First-principles data

Calculations on K2NiF4-type Rb2MgF4 with HSEsol yield a calculated smallest valence-to-conduction band gap at the same k-point of 8.633 eV.

With PBEsol, we obtain for MgSiAs2 (Pna21) a calculated smallest valence-to-conduction band gap at the same k-point of 1.551 eV. In the lab, MgSiAs2 (I-42d) shows an optical gap of 1.83 eV (at an unstated temperature).

With HSE06, we obtain for ScInAl2N4 (P-4m2) a calculated smallest valence-to-conduction band gap at the same k-point of 3.206 eV.

With PBEsol, we obtain for Mg2TiO4 (C2/m) (on the lattice of Mg2HfO4) a calculated smallest valence-to-conduction band gap at the same k-point of 2.621 eV.

With HSE06, we obtain for ordered Sn0.5Ge0.5S2 (P-42c) (fixed SnGeSe4 cell) a calculated smallest valence-to-conduction band gap at the same k-point of 2.270 eV.

With r²SCAN, we obtain for CdZn2In2O6 (R3m) (biaxially strained by -1.5% in the (11-20) plane) a calculated smallest valence-to-conduction band gap at the same k-point of 0.898 eV.

With M06, we obtain for LaInO3 (P63/mmc) (-1.2% biaxial strain in the (0001) plane) a calculated smallest valence-to-conduction band gap at the same k-point of 4.291 eV.

Calculations on Al3As2Sb (P3m1) (at a pressure of 4 GPa) with PBEsol yield a calculated smallest valence-to-conduction band gap at the same k-point of 0.407 eV.